DFT results

Within WC, CaNiSi2 (R3m) is found to have an electronic density of states near the Fermi level (within about 0.2 eV) of 0.377 states/eV per atom and a mean carrier speed at the Fermi energy of 4.700 10⁵ m/s.

ZrAuGa intermetallic (P6_3mc, no. 186) was studied in SCAN+rVV10, where its electronic density of states near the Fermi level (within about 0.2 eV) equals 0.270 states/eV per atom and its ΔE (vs. F-43m phase) equals -30.76 meV per atom.

Within r²SCAN+rVV10, SrCo2Al3 intermetallic (P6/mmm, no. 191) (remark: doubtful) is found to have an electronic density of states near the Fermi level (within about 0.2 eV) of 0.651 states/eV per atom.

Within DFT (PBEsol), the titanium tantalum silicide TiTa3Si2 (Fmm2, no. 42) ((001)-plane biaxial strain: +0.5%) is found to have an electronic density of states near the Fermi level (within about 0.2 eV) of 0.614 states/eV per atom, a total energy per atom referenced to zero strain of 1.040 meV per atom and an average of the two in-plane principal stresses (tension taken as positive) of 2.045 GPa.

Within DFT (PBEsol), β-ErH2 (Fm-3m) (-1% biaxial strain in the (110) plane) is found to have an electronic density of states near the Fermi level (within about 0.2 eV) of 2.143 states/eV per atom, a mean carrier speed at the Fermi energy of 0.573 10⁵ m/s, a degree of spin polarisation around E_F of -89.30 %, a maximum site-projected spin moment of 2.510 μ_B, a total energy per atom referenced to zero strain of -4.425 meV per atom and an average of the two in-plane principal stresses (tension taken as positive) of -1.583 GPa. Measurements on unstrained ErH2 (Fm-3m) find an ordered moment of 2.75 μB (powder, for Er, 166Er Mössbauer hyperfine field).

Within DFT-LDA, BaCaCuAl intermetallic (R3m, no. 160) (fixed BaCaCuGa cell) is found to have an electronic density of states near the Fermi level (within about 0.2 eV) of 0.879 states/eV per atom and a mean carrier speed at the Fermi energy of 3.021 10⁵ m/s.

Nb (Fddd, no. 70) was studied in DFT (PBEsol), where its electronic density of states near the Fermi level (within about 0.2 eV) equals 1.090 states/eV per atom and its mean carrier speed at the Fermi energy equals 5.765 10⁵ m/s.

Within revTPSS, the yttrium nickel carbide YNiC2 (Amm2, no. 38) is found to have an electronic density of states near the Fermi level (within about 0.2 eV) of 0.317 states/eV per atom and a mean carrier speed at the Fermi energy of 3.576 10⁵ m/s.